DFT results

[r2SCAN+rVV10] TlF3 (space group R-3c): ρ_calc = 7.23 g/cm³, energy relative to competing phases = 65 meV atom⁻¹, cohesion energy = 3.25 eV per atom; vs observed: TlF3 (orthorhombic, Pnma): density 8.65 g/cm³
[r2SCAN+U+rVV10] Pb2Mn3O8 (space group #12): magnetic moment = 0.69 μ_B/atom
[r2SCAN meta-GGA] double perovskite Ba2InTaO6: formation energy from the elements = -2.99 eV per atom
[GGA-PBE] MgAl2O4 spinel (space group Fd-3m): ρ_calc = 3.47 g/cm³, energy relative to competing phases = -45 meV atom⁻¹, cohesion energy = 5.93 eV per atom; vs observed: density 3.59 g/cm³ (spinel, specific gravity), cohesive energy 6.101 eV per atom
[r2SCAN meta-GGA] CaCd4O5 (space group I4/m): cell volume per atom = 13.2 Å3/atom
[HSE06 hybrid DFT] Rb2MnGeCl6 (space group Fm-3m): largest local moment = 4.47 Bohr magnetons, magnetic polarization J = 0.00 T
[r2SCAN meta-GGA] TlRa2PaO6 (space group P63mc): cell volume per atom = 18.4 Å3/atom
[r2SCAN+rVV10] AgI (space group Cmcm): cell volume per atom = 27.5 Å3/atom; vs observed: AgI (P6mm): volume 34.45 Å³/atom (diffraction)
[r2SCAN+D4] LiBO2 (space group I-42d): ρ_calc = 2.92 g/cm³, energy relative to competing phases = -36 meV atom⁻¹; vs observed: LiBO2 (phase not stated): density 2.18 g/cm³ (298 K, monoclinic)
[rev-vdW-DF2] Na2ZrS3 (space group #12): formation energy from the elements = -1.55 eV per atom
[r2SCAN+U] KMn2O3 (space group #36): ρ_calc = 3.60 g/cm³, energy relative to competing phases = 114 meV atom⁻¹, DOS(E_F) = 0.24 per eV per atom
[r2SCAN+U] Cr3TiO4 (space group #65) (remark: the magnetic order is undecided): largest local moment = 2.88 Bohr magnetons, magnetic polarization J = 0.24 T, min(E_non-FM) − E_FM = -93 meV per magnetic atom
[r2SCAN meta-GGA] CuF3 (space group #182): cell volume per atom = 10.4 Å3/atom
[GGA-PBE] HfSbNS (space group P21/m): magnetic moment = 0.00 μ_B/atom
[r2SCANh] stannite-type CuZn2GaSe4: magnetic moment = 0.00 μ_B/atom
[r2SCAN meta-GGA] LiBaP7 (space group #2): magnetic moment = 0.00 μ_B/atom